crystal; symmetry; system; method; remark; result; observed
Cd5 Hg1 O6; No. 12; -; r²SCAN; -; "unit-cell edge length a 5.828 Å; b 10.07 Å; length of lattice vector c 5.826 Å; crystallographic density Dx 8.861 g/cm³; average distance from each atom to its closest neighbor 2.340 Å; lattice angle β of the conventional cell 109.7 deg"; -
BeO2; Pa-3; -; TM; -; ΔEf -1.54 eV per atom; -
Hf1 Pd6 Zr1; No. 123; -; HSE06; doubtful: it includes the strain energy of another functional's geometry; ΔEf -1.00 eV per atom; -
BaPbTa2O6; P4/mmm; -; mBEEF; -; average DOS within approximately ±0.2 eV of the Fermi level 0.330 states/eV per atom; -
Al1 As1 S4; No. 82; -; HSE06; -; compression modulus 21 GPa; -
Ag1 F3 Li2; No. 164; at 4.5 GPa; EV93; -; electron band mass 1.21 m_0; -
TiTaMoIr; F-43m; -; MS-B86bl; -; ΔEf -0.61 eV per atom; -
Rb1 Se2 Yb1; No. 194; on the lattice of KYbSe2; r²SCAN; -; "elastic modulus C33 90.49 GPa; elastic modulus C44 34.46 GPa; Poisson's ratio (Voigt–Reuss–Hill average) 0.264; longitudinal sound velocity vl (polycrystalline) 3.873 km s⁻¹; isotropic aggregate VS 2.193 km s⁻¹; elastic Debye temperature θD 239.1 K"; -
TaNi2Mo8; C2/m; -; HSE06; -; theoretical energy gap 0.00 eV; -
Ag2 Al6 Co1 Ru1; No. 156; -; PBEsol; -; average DOS within approximately ±0.2 eV of the Fermi level 0.348 states/eV per atom; -
Al1 N1; No. 216; at 9 GPa; SCAN+rVV10; -; electron band mass 0.37 m_0; -
B2 Ga5 In1 P8; No. 160; +1.6% uniaxial strain along [0001]; PBEsol; -; V/N 18.7 Å^3/atom; -
Ir2 Ta1 V1; No. 123; P4/mmm order with 0% unlike pairs; SevenNet-l3i5 (machine-learned potential); -; V/N 15.0 Å^3/atom; -
Ge5 S2 Se1 Te2; No. 107; -; mTASK; -; electron band mass 0.18 m_0; -
CaBiSe2Br; C2/m; +1.5% biaxial strain in the (001) plane; DD-PBE0; -; theoretical lowest direct bandgap 2.478 eV; -
Se1 Te7 Zn8; No. 25; -; r²SCAN; -; "strong optical absorption onset E_onset at 10 μm⁻¹ 2.829 eV; spectral reflectance at 589 nm 26.78 %; refractive index n (λ = 589 nm) 3.139"; -
In4Se5S3; Cm; Cm order with 33% unlike pairs; rVV10; -; V/N 25.7 Å^3/atom; -
wurtzite AlSb; P63mc; -; AM05; -; V/N 29.7 Å^3/atom; AlSb (F-43m): volume 28.86 Å³/atom (diffraction)
Cr3Si-type Nb3Al; -; -; r²SCAN; -; V/N 17.4 Å^3/atom; -
Rh3 Ti2 Y2; No. 166; -; r²SCAN; -; "crystallographic density Dx 6.863 g/cm³; average distance from each atom to its closest neighbor 2.686 Å; unit-cell edge length a 4.335 Å; length of lattice vector c 25.97 Å; average of the 7 shortest interatomic distances from the Ti site 2.635 Å"; -
violarite (FeNi2S4); No. 227; -; PBEsol; -; average DOS within approximately ±0.4 eV of the Fermi level 0.559 states/eV per atom; -
C10H14FeN4O12; No. 2; at 2 GPa; r2SCAN+rVV10; -; V/N 8.1 Å^3/atom; C10H14FeN4O12 (P-1) at ambient pressure: volume 9.23 Å³/atom (292 K, diffraction)
S3 Se2 Te1 Zr3; No. 8; -4.5% biaxial strain in the (001) plane; r2SCAN+D3(BJ); -; V/N 23.8 Å^3/atom; -
PdCdCu3; C2/c; -; MACE-MPA-0 (machine-learned potential); -; ΔEf -0.07 eV per atom; -